Calculated properties

[HSEsol] YCr₂AlO₆ (#146) (remark: doubtful): harmonic mean of the directional hole effective masses = 4.935 m_0
[r2SCAN+D3(BJ)] VSn₂S₄Se₂ (#8), ferromagnetic (010) planes stacked antiferromagnetically: volume per atom = 22.9 Å^3/atom
[r²SCAN] Eu3SnZnTe5 (R3m), +3% biaxial strain in the (0001) plane (remark: doubtful: the average over energy may be far from the value at the Fermi level itself, and can even change the other way): density of states within about 0.2 eV of the Fermi energy = 1.009 states/eV per atom, degree of spin polarisation around EF = 93.09 %
[DD-RSH-CAM] C₂H₁₈CdN₂O₁₂S₂ (#2), biaxial ε∥ = +0.8%, (001) plane: theoretical direct gap Eg,dir = 9.996 eV
[r²SCAN] Rb5AgO2Te (P4/mmm), on the lattice of Cs5AgO2Te: G_VRH = 7.03 GPa, VRH-averaged elastic modulus E = 17.22 GPa, c11 = 19.07 GPa, c12 = 3.16 GPa, c13 = 6.43 GPa
[r2SCAN+D3(BJ)] C₇H₁₀N₂O₂ (#2): distance from C to its farthest first-shell neighbor = 1.536 angstrom
[rev-vdW-DF2] TeAsBr (C2/m): volume per atom = 28.5 Å^3/atom
[r2SCAN-L] SrAlBr₆ (#225): volume per atom = 41.0 Å^3/atom
[GGA-PBEsol] NiFe₆Ge₆ (#71): density of states within about 0.4 eV of the Fermi energy = 0.841 states/eV per atom, degree of spin polarisation around EF = -50.45 %, largest local spin magnetic moment μ_spin = 1.490 μB
[rVV10] C₄I₄S₃ (#2): theoretical density = 3.746 g/cc, avg. NN distance rNN = 1.823 angstrom, a-axis lattice constant = 7.897 angstrom, unit-cell edge length b = 8.584 angstrom, c-axis lattice parameter = 9.434 angstrom, average I-site bond length (first coordination sphere) = 2.317 angstrom
[DFT-LDA] MnNbO₃ (#167): density of states within about 0.2 eV of the Fermi energy = 0.451 states/eV per atom, degree of spin polarisation around EF = -47.32 %, largest local spin magnetic moment μ_spin = 4.167 μB
[r²SCAN] VPt3 (Pm-3m): formation enthalpy = -0.52 eV per atom [experimental value: VPt3 (I4/mmm): formation enthalpy -110 kJ/mol (direct synthesis calorimetry at 1473 K)]